Simulation summary

## alpha-NaFeO2-type NaInO2, in the CuInO2 lattice
GW (G₀W₀@PBE) results
calculated E_g (direct): 2.394 eV
experiment: unstrained NaInO2 (R-3m): band gap = 3.9 eV (powder)

## Hf2ZrGeO8 (space group Pmm2)
WC results
calculated E_g (direct): 0.953 eV

## NaLiTaNbO6 (space group R3)
HSE06@PBE results
calculated E_g (direct): 5.119 eV

## HfSeTe, sheet, +1.5% biaxial strain in its plane
HSE06 hybrid DFT results
calculated E_g (direct): 1.303 eV

## Pb4Nb2O9 (space group P-3m1), at p = 4 GPa
r2SCAN meta-GGA results
calculated E_g (direct): 2.704 eV

## Sc3AlN4 (space group Pmmm)
GW (G₀W₀@PBEsol) results
calculated E_g (direct): 1.258 eV

## Pb2ZrSnO6 (space group Pmm2), uniaxially strained by +0.75% along [100]
HSE06@PBE results
calculated E_g (direct): 3.902 eV

## demicheleite-(I) (BiSI), uniaxially strained by +1.5% along [010]
PBEsol+D3(BJ) results
calculated E_g (direct): 1.648 eV
experiment: unstrained BiSI (Pnma): smallest direct gap = 1.63 eV (room-temperature photoluminescence peak)

## CdZn3O4 (space group P3m1), uniaxially strained by +1.5% along [0001]
HSE06@PBE results
calculated E_g (direct): 1.693 eV
experiment: CdZn3O4 (alloy, P63mc): band gap = 2.46 eV (film, near-band-edge luminescence)

## In3GaP2As2 (space group P-4m2)
HSE03 results
calculated E_g (direct): 0.888 eV

## Ga2PAs (space group F-43m)
HSE06 hybrid DFT results
calculated E_g (direct): 1.863 eV
experiment: GaP0.5As0.5 (alloy, F-43m): smallest direct gap = 2.04 eV (polycrystal, 1e+17 carriers per cm³, 300 K, electroreflectance)

## InHgAsS3 (space group Cc)
PBE0@PBE results
calculated E_g (direct): 2.176 eV

## GaAl2P3 (space group P3m1)
RPBE results
calculated E_g (direct): 2.304 eV

## ThTi2O6 (space group C2/c), -0.5% uniaxial strain along [010]
DFT (PBEsol) results
calculated E_g (direct): 3.362 eV

## Hf2ZrSe6, sheet, biaxial strain ε_∥ = +3%
PBE0@PBE results
calculated E_g (direct): 3.065 eV

## Mg3ZnO4 (space group P4/mmm), -4.5% uniaxial strain along [001], other dimensions held
DFT (PBEsol) results
calculated E_g (direct): 4.010 eV

## MgTiS3 (space group P1)
AM05 results
calculated E_g (direct): 0.249 eV

## GeSn5N8 (space group R-3m)
rSCAN results
calculated E_g (direct): 0.430 eV

## PbTi2SnO6 (space group P4/mmm)
PBE0 results
calculated E_g (direct): 2.777 eV

## ScAlN2 (space group P4/mmm), at p = 3 GPa
PBE0 results
calculated E_g (direct): 2.539 eV

## cubic SrTiO3 (space group Pm-3m), +0.75% shear strain between [110] and [001]
GW (G₀W₀@LDA) results
calculated E_g (direct): 3.734 eV
experiment: unstrained SrTiO3 (cubic perovskite, Pm-3m): smallest direct gap = 3.75 eV (Γ-Γ)

## InAl5P2As4 (space group Pmm2), +1.2% (010) biaxial strain
HSE06@PBE results
calculated E_g (direct): 2.055 eV

## YSc2InN4 (space group Pmm2), -1% (001) biaxial strain
rSCAN results
calculated E_g (direct): 1.084 eV

## HfS3 (space group P21/m), uniaxially strained by -2% along [001]
HSE06@PBE results
calculated E_g (direct): 2.005 eV
experiment: HfS3 (monoclinic ZrSe3-type, P21/m): smallest direct gap = 2.3 eV (nanostructure, UV-vis-NIR absorption)